First-principles data

[DFT-PBEsol] CsAuSeS (Pmc2₁), 2 + 2 superlattice: ΔEf = -0.61 eV per atom
[DFT-PBEsol] VW2Si3C6 (P3m1): average volume per atom = 11.3 A^3/atom
[RPA@PBEsol] TiCo₂Si (Fm3̄m) (remark: doubtful: it includes the strain energy of another functional's geometry): ΔEf = -0.56 eV per atom [measured: formation enthalpy -245 kJ/mol (give or take 0.018, at 298 K, by direct synthesis calorimetry)]
[r2SCAN+SOC] Sc₂RuCu (Fm3̄m): mean density of states in a window of roughly ±0.4 eV centred on EF = 0.515 states/eV per atom
[rev-vdW-DF2] Ge₄SeSTe₂ (Pm), 1 + 1 superlattice: strong-absorption onset (α = 10 μm⁻¹) = 0.914 eV, reflectance (589 nm) = 51.45 %, refractive index at a wavelength of 589 nm = 4.991, k (589 nm) = 2.286, refractive index at a wavelength of 193 nm = 0.961, k (193 nm) = 1.931
[GLLB-SC] zinc-blende SiC: CBM effective mass = 0.30 m_e [measured: electron mass 0.31 m_e (zincblende)]
[MACE-MPA-0 (machine-learned potential)] La2FeRuGe2 (P-4m2), 1 + 1 superlattice: θD from elastic constants = 253.0 K
[PET-OMat-S (machine-learned potential)] Nb₂Ir₂SiGe (P6̄m2): average volume per atom = 15.4 A^3/atom
[HSE06+D3(BJ)] Ni₂AsSe₂, sheet, two layers, turned 180°, Se over As: calculated energy gap = 0.00 eV
[DFT-r2SCAN] Cu₂InGaO₄ (R3̄m), 1 + 1 superlattice (remark: doubtful): harmonic average of the effective mass of holes over crystal directions = 2.914 m_e
[DFT-r2SCAN] Ta₂AsP (Imm2), 1 + 1 superlattice: volumetric mass density = 11.72 g cm⁻³, avg. NN distance rNN = 2.551 Å, a = 3.364 Å, b-axis length = 3.402 Å, c lattice constant = 11.58 Å, average distance between P and its 6 nearest neighbours = 2.546 Å
[SCAN] MoWCr₄ (F4̄3m), 1 + 1 superlattice: mean density of states in a window of roughly ±0.4 eV centred on EF = 1.209 states/eV per atom